First-principles data

A two-dimensional (2D) nanosheet of PbO was studied in GGA-PBEsol, where its E_vac − E_VBM equals 4.69 eV. Within RPBE, trigonal LiNbO3 ((0001) in-plane biaxial strain of +1.5%) (remark: doubtful: the k-points may have missed a band edge, or a crossing of bands) is found to have a theoretical energy gap of 3.38 eV. Experimentally, unstrained LiNbO3 (R3c) has a band gap of 3.9 eV. Within PBE+D3(BJ), InAlO3 (R32) (+1% biaxial strain in the (0001) plane, other dimensions held) (remark: doubtful) is found to have a hole conductivity effective mass (directional harmonic mean) of 1.791 m0. Within GGA-PBEsol, FePdAgIn (#216) is found to have a V/N of 15.9 A^3/atom. Within GW (G0W0@PBE), K2ClBr (#166) ((0001) biaxial strain, ε_∥ = +1%, ε_⊥ = 0) is found to have a theoretical minimum direct band gap of 7.250 eV. Within GGA-PBEsol, Hf3N4 (I-43d) (+2.4% biaxial strain in the (001) plane) is found to have a density ρ of 9.255 g cm⁻³, an average nearest-neighbor distance of 2.037 Å, a shortest bond length from N to its first coordination sphere of 2.036 Å, a longest N–neighbour distance in the first coordination sphere of 2.062 Å and a perpendicular strain ε_⊥ along the (001) normal of -4.299 %. Experimentally, unstrained Hf3N4 (cubic (c-Hf3N4), I-43d) has a density of 13.06 g/cm³. MoNBr (#65) (at 6 GPa) was studied in GGA-PBE, where its V/N equals 15.8 A^3/atom. Rb4PtNiH4 (#123) (at the lattice parameters of K4PtNiH4) was studied in GGA-PBEsol (remark: doubtful: the gap is so narrow that the bands may be inverted), where its hole conductivity effective mass (directional harmonic mean) equals 2.845 m0. ZrTiSi2 (#31) was studied in rSCAN, where its density of electronic states g(E) within roughly 0.2 eV on either side of the Fermi level equals 0.270 states/eV per atom. TlAlF4 (P4/mmm) (+3% uniaxial strain along [001]) was studied in LDA, where its V/N equals 13.6 A^3/atom. When unstrained TlAlF4 (P4/mmm) is measured, the volume is 14.23 Å³/atom (diffraction). Within GGA-PBEsol, PdPtTe2 (P-3m1) (+1.2% uniaxial strain along [1-100]) is found to have a lattice parameter a of 4.204 Å, a lattice parameter c of 5.591 Å, a density ρ of 10.91 g cm⁻³, an average nearest-neighbor distance of 2.769 Å, a shortest bond length from Pt to its first coordination sphere of 2.760 Å and a longest Pt–neighbour distance in the first coordination sphere of 2.796 Å. FeB-type TiSi was studied in GGA-PBE (remark: doubtful: it includes the strain energy of another functional's geometry), where its formation energy per atom equals -0.75 eV/atom. Experiment gives it a formation enthalpy of -159 kJ/mol. WVCN (#10) was studied in PET-OMat-S (machine-learned potential), where its shear modulus (VRH average) equals 171.0 GPa, its modulus of elasticity (Hill average) equals 438.9 GPa, its isotropic Poisson ratio (VRH) equals 0.283, its v_L (polycrystal) equals 7.082 km/s, its polycrystalline shear wave velocity equals 3.893 km/s and its θ_D from elastic constants equals 607.9 K. Within PET-MAD-S 1.6 (machine-learned potential), Sn3N4 (#220) is found to have a V/N of 15.0 A^3/atom. GeSi2O6 (#5) ((001) in-plane biaxial strain of -0.8%) was studied in GGA-PBEsol, where its lattice parameter a equals 8.596 Å, its unit-cell edge length b equals 4.892 Å, its lattice parameter c equals 5.526 Å, its density ρ equals 3.212 g cm⁻³, its average nearest-neighbor distance equals 1.639 Å and its shortest bond length from Ge to its first coordination sphere equals 1.739 Å. Se (#152) was studied in PBE+D3(BJ), where its theoretical minimum direct band gap equals 0.447 eV. Experimentally, Se (β, P21/c) has a band gap of 1.74 eV.